Task: estimate the PET-OMat-S (machine-learned potential) result for rhombohedral Mn2CoCuSb2 in R3m.
Answer: shear modulus (Hill average) 46.04 GPa, Young's modulus (Hill average) 118.7 GPa, elastic constant C11 155.5 GPa, elastic constant C12 67.91 GPa, elastic constant C13 57.93 GPa and elastic constant C33 163.1 GPa

Task: estimate the DFT-LDA result for rhombohedral MgAl7 in R-3m (using the GaAl7 cell parameters).
Answer: density of states at the Fermi level 0.373 states/eV per atom

Q: What does vdW-DF give for tetragonal LiScO2 in I4_1/amd?
A: The mean electron effective mass is 0.79 electron masses.

Task: estimate the DFT (PBE) result for cubic Ce2CoZrO6 in Fm-3m.
Answer: formation energy -2.59 eV per atom

Q: What does MACE-MPA-0 (machine-learned potential) give for B27 FeB?
A: The volume is 7.8 Å³ per atom.
Experiment gives it a volume of 8.23 Å³/atom (300 K, diffraction).

Task: estimate the MACE-MPA-0 (machine-learned potential) result for Ba6GaN5 in P63/mcm.
Answer: bulk modulus 47 GPa

Task: estimate the PET-OMAD-S+D3(BJ) (machine-learned potential) result for rhombohedral In2PI in R3m (remark: without LO-TO splitting).
Answer: highest zone-center phonon frequency 330 cm⁻¹

Q: What does MACE-MPA-0 (machine-learned potential) give for tetragonal BaPbHf2O6 in P4/mmm (remark: without LO-TO splitting)?
A: The highest zone-center phonon frequency is 737 cm⁻¹.